DFT results

RbPbCl₃ [R3̄c], lattice fixed to that of RbPbBr₃ / DFT-r2SCAN / calculated bandgap 3.08 eV
CdPb₃Se₂Te₂ [R3m], lattice fixed to that of MgPb₃Se₂Te₂ / DFT-HSE06 / calculated bandgap 0.88 eV
Lu₃C₂ [P3̄m1] / DFT-HSE06 / calculated bandgap 0.00 eV
WCo₄Rh₄ [Cm], biaxial ε∥ = +2%, (100) plane / HSE12 / calculated bandgap 0.00 eV
Ca₂Pd₆B [Fm3̄m] / DFT-HSE06 / calculated bandgap 0.00 eV
Rh₂SiAs [Pmc2₁] / DFT-r2SCAN / calculated bandgap 0.00 eV
LaIrFeB₂ [I4̄m2], lattice fixed to that of ScIrFeB₂ / HISS / calculated bandgap 0.00 eV
La3LuBiSb3 [Amm2], +1.5% biaxial strain in the (001) plane / DFT-r2SCAN / calculated bandgap 0.00 eV
Y₃Sc₂GaN₆ [Pmm2] / DFT-HSE06 / calculated bandgap 1.37 eV
La₂AlInO₆ [R3̄], lattice fixed to that of La₂ScAlO₆ / QSGW / calculated bandgap 7.42 eV
ordered Ge₀.₉Sn₀.₁ [I4̄], biaxial ε∥ = +0.8%, (001) plane / DFT-PBEsol / calculated bandgap 0.00 eV; vs experimental value: Ge0.9Sn0.1 (alloy, Fd-3m): smallest direct gap = 0.53 eV (film, 59 nm, 82 K, photovoltage spectroscopy)
Nb₂TiGeC₄ [P3m1] / HSEsol+SOC / calculated bandgap 0.00 eV
PbCd3S4 [Cm] / DFT-HSE06 (remark: doubtful: two programs disagree under PBEsol) / calculated bandgap 2.07 eV
Ti₃GaN₂ [P6₃/mmc], under 7.5 GPa pressure / HISS / calculated bandgap 0.00 eV
Li₂HgSiS₃Se [Cm] / GW (G₀W₀@PBE) / calculated bandgap 2.81 eV
Cs₂NaMnH₆ [P3̄m1] / v2-sregTM / calculated bandgap 0.51 eV